DFT results

According to non-SCC DFTB (tight binding), w-BN (+2% uniaxial strain along [11-20]) has a volume of 6.5 Å³/atom. As measured, unstrained BN (F-43m) has a volume of 5.91 Å³/atom (diffraction).
At the LDA level, In2TeS [#40] (at 2 GPa) shows a volume of 25.1 Å³/atom.
At the MACE-MPA-0 (machine-learned potential) level, AgPtCu6 [#187] shows a volume of 13.2 Å³/atom.
According to rev-vdW-DF2, PbSi3C2Ge2 [#156] (at 6 GPa) has a volume of 15.6 Å³/atom.
At the GFN1-xTB (tight binding) level, Pb3SnSe4 [#123] shows a volume of 25.0 Å³/atom.
At the PBE+U level, Ba4MnNiO6 [#9] shows a volume of 18.0 Å³/atom.
According to GGA-PBE, SnSi5 [Imm2] has a volume of 22.6 Å³/atom.
According to r²SCAN, Hg2SSe [#186] has a volume of 28.0 Å³/atom.
According to GGA-PBEsol, TaRuN2 [P3m1] (at 10 GPa) has a volume of 10.1 Å³/atom.
At the GGA-PBEsol level, AgLi2CuS2 [#187] (at 4 GPa) shows a volume of 14.4 Å³/atom.
At the GFN1-xTB (tight binding) level, Ga3AlN4 [#6] (-3% biaxial strain in the (001) plane) shows a volume of 12.3 Å³/atom.
According to SevenNet-0+D3(BJ) (machine-learned potential), Zn2Cd3Sn3O8 [#5] has a volume of 15.2 Å³/atom.
According to PET-MAD-S 1.6 (machine-learned potential), TaC [#156] (at 4.5 GPa) has a volume of 13.7 Å³/atom. In experiments on TaC (Fm-3m) at ambient pressure, the volume is 11.04 Å³/atom (diffraction).
At the PET-MAD-S 1.6+D3(BJ) (machine-learned potential) level, In3GaSe2S2 [P3m1] shows a volume of 26.5 Å³/atom.
At the PBE+U level, RbDyCoO3 [#12] shows a volume of 15.7 Å³/atom.
At the GGA-PBE level, NaLaHf2O6 [I-42m] shows a volume of 13.5 Å³/atom.
At the PET-MAD-S 1.6+D3(BJ) (machine-learned potential) level, AuBiF4 [#65] shows a volume of 18.8 Å³/atom.
According to GGA-PBEsol, WC-type NbN (at 12 GPa) has a volume of 10.3 Å³/atom. As measured, NbN (P-6m2) at ambient pressure has a volume of 10.44 Å³/atom (diffraction).
At the r²SCAN level, GeSi3O8 [#42] (at 3 GPa) shows a volume of 17.9 Å³/atom.
According to PET-OMAD-S (machine-learned potential), NaLiCo2O4 [#25] (-2.4% uniaxial strain along [001]) has a volume of 9.4 Å³/atom.
At the GGA-PBEsol level, GaB2N2P [#156] shows a volume of 9.7 Å³/atom.
At the r²SCAN level, Ba2PbSnO6 [#123] (-1% biaxial strain in the (001) plane) shows a volume of 14.8 Å³/atom.
According to GGA-PBEsol, Sr2HfTiO6 [Pmm2] (+1.5% uniaxial strain along [100]) has a volume of 13.0 Å³/atom.
According to PBE+U, Cs2SrV4O12 [#123] has a volume of 19.3 Å³/atom. As measured, it has a volume of 18.41 Å³/atom (diffraction).
At the MS2 level, Sc2InN3 [#164] (at 3 GPa) shows a volume of 11.7 Å³/atom.
According to SevenNet-l3i5 (machine-learned potential), SnO2 [#154] has a volume of 18.0 Å³/atom. As measured, SnO2 (P42/mnm) has a volume of 11.92 Å³/atom (diffraction).
At the PET-OMat-S (machine-learned potential) level, NaTiS2 [#166] shows a volume of 18.5 Å³/atom. Experimentally, NaTiS2 (R-3m) has a volume of 17.87 Å³/atom (diffraction).
According to GGA-PBE, Fe5Co2PdNi2 [#123] has a volume of 12.0 Å³/atom.
At the GGA-PBE level, Sr2NbPbO6 [#123] (at 12 GPa) (remark: doubtful) shows a volume of 14.4 Å³/atom.
At the GGA-PBEsol level, Cd2SeTe [P-4m2] shows a volume of 31.1 Å³/atom.
At the GGA-PBE level, FeCoMn2 [F-43m] shows a volume of 11.4 Å³/atom.
According to GGA-PBEsol, LiFeP2O7 [#4] (-3% biaxial strain in the (001) plane) has a volume of 11.3 Å³/atom. When unstrained LiFeP2O7 (P21) is measured, the volume is 11.51 Å³/atom (diffraction).